| Formula | Symmetry | Case | Theory | Remark | Result | expt. |
|---|---|---|---|---|---|---|
| (110) L10 AuPd surface | - | d<sub>slab</sub> = 12.0 Å | DFT (PBE) | doubtful | density of states N(E) averaged over approximately E<sub>F</sub> ± 0.2 eV 0.710 states/eV per atom | - |
| (110) cubic cadmium selenide surface | #216 | d<sub>slab</sub> = 4.4 Å | DFT (PBE) | - | E<sub>vac</sub> − E<sub>CBM</sub> 3.9 eV | CdSe (hexagonal, P63mc): electron affinity 4.95 eV |
| AlGaInP<sub>3</sub> | #156 | Hg incorporated on the Al sublattice (site 1 of 2), 1 of 6 replaced | DFT (PBE) | doubtful: it includes the strain energy of another functional's geometry | ΔE<sub>sub</sub> 2.2 eV | - |
| (010) Sn<sub>3</sub>PbO<sub>8</sub> surface | #65 | d<sub>slab</sub> = 6.9 Å | revPBE+D3(BJ) | doubtful: it includes the strain energy of another functional's geometry | surface energy σ 1.1 J/m2 | - |
| Hf₂SSeTe₂ | P3m1 | I substitutional on S, 1 in every 4 substituted | PBE+D3(BJ) | - | ΔE<sub>sub</sub> 0.6 eV | - |
| 1T-PtSe2 | P-3m1 | sheet, 2 layers | rev-vdW-DF2 | - | E<sub>vac</sub> − E<sub>CBM</sub> 4.8 eV | - |
| CuAg<sub>2</sub>Ir<sub>6</sub>Co<sub>3</sub> | #6 | - | SevenNet-l3i5 (machine-learned potential) | - | incompressibility 225 GPa | - |
| WS<sub>2</sub> (tungsten disulfide) | #194 | freestanding sheet, 5 layers thick | DFT (LDA) | - | IP 5.0 eV | WS2 (R3m): ionisation energy 5.74 eV (film, 1 layer) |
| Cr<sub>2</sub>WSi<sub>6</sub> | #21 | - | MACE-MPA-0 (machine-learned potential) | - | G<sub>Hill</sub> 153.4 GPa; Hill-averaged Young's modulus 376.2 GPa; Poisson's ratio (Voigt–Reuss–Hill average) 0.226; longitudinal wave velocity of the polycrystalline aggregate 8.039 km/s; aggregate shear-wave velocity V<sub>S</sub> 4.785 km/s; Debye temperature from elastic wave velocities 678.5 K | - |
| (10-10) hcp aluminum surface | - | d<sub>slab</sub> = 14.8 Å | DFT (PBE) | doubtful | density of states N(E) averaged over approximately E<sub>F</sub> ± 0.2 eV 0.462 states/eV per atom | - |
| α-PtO2 | P-3m1 | sheet, 4 layers | DFT (LDA) | - | E<sub>vac</sub> − E<sub>CBM</sub> 6.1 eV | - |
| V<sub>2</sub>AsP | #38 | - | PET-OMat-S (machine-learned potential) | - | volume 14 Å^3/atom | - |